DFT results

According to rVV10, ZnCoSe2 (P-4m2) (remark: not the ground state) has a volume of 22 Å³ per atom.
According to SCAN0, monoclinic C4H7BrINS2 (Cc, No. 9) has a theoretical direct band gap of 4.552 eV.
At the DFT (LDA) level, rhombohedral NaNCO (R3m, No. 160) (pressure: 12 GPa) (remark: without LO-TO splitting) shows a highest-frequency Γ mode without LO–TO splitting of 2393 cm⁻¹.
At the optB86b-vdW level, orthorhombic GeSi6C (Amm2, No. 38) (-1.5% [001] uniaxial strain) shows a D(E) averaged from about 0.2 eV below to about 0.2 eV above E_F of 0.100 states/eV per atom.
According to DFT-HSE06, monoclinic FrK2AgAu2P2 (C2/m, No. 12) has a theoretical band gap E_g of 1.5 eV.
At the revTPSS level, NiRhPdGa (F-43m) shows a total magnetic moment per atom of 0.2 Bohr magnetons per atom.
According to DFT-PBEsol, MgPbP2 (I-42d) (+1.6% uniaxial strain along [001]) has a theoretical band gap E_g of 0.4 eV.
At the DFT-PBEsol level, Y4AuZn (P4/mmm) shows a D(E) averaged from about 0.2 eV below to about 0.2 eV above E_F of 1.521 states/eV per atom.
According to DFT-r2SCAN, monoclinic Ca2CrSbO6 (C2/m, No. 12) has an E_f of -2.6 eV per atom.
According to SOGGA, monoclinic In3PAsSb (Pm, No. 6) (uniaxial strain ∥ [100]: -3.6%, transverse dimensions constant) (remark: doubtful) has an imaginary refractive index (589 nm) of 1.396.
According to DFT-HSE06, hexagonal CaCu (P6_3/mmc, No. 194) has an E_f of -0.1 eV per atom.
According to PET-MAD-S 1.6 (machine-learned potential), Ag2GaBSe4 (Ama2) (remark: doubtful: it relaxed to a cell whose proportions differ from the given one's by over 8%) has an E_f of -0.3 eV per atom.
At the DFT (LDA) level, tetragonal CoRuAl (I4mm, No. 107) (remark: doubtful: it includes the strain energy of another functional's geometry) shows an E_f of -0.3 eV per atom.
According to DFT-HSE06, hexagonal La3CuZrS7 (P6_3, No. 173) (under biaxial strain of +1.2% in the (10-10) plane) has a lattice parameter c of 6.750 Å, a mass per unit volume of 4.551 g cm⁻³, an average nearest-neighbour interatomic distance of 2.469 Å, a minimum first-shell distance around Zr of 2.393 Å, a maximum distance from Zr to its first-shell neighbors of 2.473 Å and a strain along the (10-10) plane normal of -1.408 %.
At the MVS level, BaVAs2O8 (C2/m) (+1% biaxial strain in the (001) plane) shows a total magnetic moment per atom of 0.1 Bohr magnetons per atom.
At the PET-OMat-S (machine-learned potential) level, orthorhombic SrPdS2O (Cmcm, No. 63) shows a lowest zone-center optical phonon frequency (negative if imaginary) of -129.6 cm⁻¹.
According to DFT-r2SCAN, Hf2RuPdBi2 (I-42d) has an E_f of -0.5 eV per atom.
At the GLLB-SC level, beta-cristobalite silica (I-42d, No. 122) shows a theoretical direct band gap of 10.30 eV. When SiO2 (P42/mnm) is measured, the optical gap is 8.75 eV (single crystal, 290 K, optical absorption threshold).
According to DFT-HSE06, tetragonal HfMn2Zn3 (P4/mmm, No. 123) (remark: not the ground state) has a bulk modulus K of 85 GPa.
According to DFT-r2SCAN, Ca2AuO2I (R-3m) (+0.75% biaxial strain in the (10-10) plane) has an onset energy of strong light absorption (abs. coeff. 10/μm) of 3.550 eV, a reflectivity at 589 nm of 14.74 %, a n(589 nm) of 2.247 and an imaginary refractive index (589 nm) of 0.000.
According to DFT-PBEsol, scheelite-type YVO4 (I41/a) (-3% uniaxial strain along [001]) has a volume of 11 Å³ per atom. Experimentally, unstrained YVO4 (I41/amd) has a volume of 13.28 Å³/atom (diffraction).
According to DFT-HSE06, monoclinic SnSc2Se2Te2 (C2, No. 5) (ordered variant in C2) has a volume of 28 Å³ per atom.
According to PET-OMAD-S (machine-learned potential), monoclinic PbCdSn2Te4 (P2/m, No. 10) has an E_f of -0.3 eV per atom.
According to DFT-HSE06, tetragonal HfZrSi2O8 (P-42m, No. 111) has a volume of 10 Å³ per atom.